CaPS3 (P2_1/c), Sb incorporated on the S sublattice (site 2 of 3), 1/24 substitution
functional: DFT-HSE06
remark: doubtful: differences from other cells or methods may come from unequal k-meshes, smearings or other settings
largest local spin magnetic moment μ_spin: 0.287 μ_B

ZnMn4MgSe6 (Amm2)
functional: DFT-r2SCAN
largest local spin magnetic moment μ_spin: 4.474 μ_B

WFeO4Cl (P4/nmm)
functional: LDA+U
remark: not the ground state
largest local spin magnetic moment μ_spin: 4.297 μ_B

CmCl3 (P6_3/m)
functional: BLYP+U
largest local spin magnetic moment μ_spin: 6.863 μ_B

gamma-Ni2SiO4
functional: DFT-PBEsol
largest local spin magnetic moment μ_spin: 1.577 μ_B
experiment: Ni2SiO4 (Pnma): ordered moment = 2.03 μB (for Ni, 2 K, neutron powder diffraction)

InMnCsCl6(11-20) (P312), thickness t = 13.1 Å
functional: DFT-HSE06
largest local spin magnetic moment μ_spin: 4.625 μ_B

AlFeCrHf(110) (F-43m), thickness t = 6.5 Å
functional: mBEEF
remark: doubtful
largest local spin magnetic moment μ_spin: 3.567 μ_B

CuMg2As2O8(001) (P-1), thickness t = 18.6 Å
functional: r2SCAN+D3(BJ)-ATM
largest local spin magnetic moment μ_spin: 0.700 μ_B